Pb₄SrTe₅ (R3̄m), +1.6% isotropic strain within the (0001) plane
functional: r²SCAN
volume: 36.1 Å³ per atom

NiLiAs (F4̄3m)
functional: WC
volume: 14.0 Å³ per atom

Zr₂TaMn₃ (P4/mmm), -0.8% strain applied along the [001] axis
functional: SevenNet-l3i5 (machine-learned potential)
volume: 16.1 Å³ per atom

Ba₂CdB₂O₆ (R3̄m)
functional: r²SCAN
volume: 13.6 Å³ per atom

Al3B4N6As (R3m), +0.8% biaxial strain in the (0001) plane
functional: GGA-PBEsol
volume: 9.1 Å³ per atom

paratellurite (tellurium dioxide)
functional: WC
volume: 14.4 Å³ per atom
observed: volume = 14.70 Å³/atom (diffraction)

Pt₅Zn₃ (Cmmm), +2% strain applied along the [001] axis
functional: GGA-PBEsol
volume: 14.4 Å³ per atom

LuScSi2 (Amm2)
functional: HSEsol
volume: 18.6 Å³ per atom

Cs₂KCrBrCl₅ (I4mm)
functional: GGA-PBEsol
volume: 30.1 Å³ per atom

gamma-TiAl (P4/mmm)
functional: MACE-MPA-0 (machine-learned potential)
volume: 16.1 Å³ per atom

AlGa₅N₅As (P3m1)
functional: rev-vdW-DF2
volume: 13.1 Å³ per atom

SrB₂O₃F₂ (P31m)
functional: LDA
volume: 9.3 Å³ per atom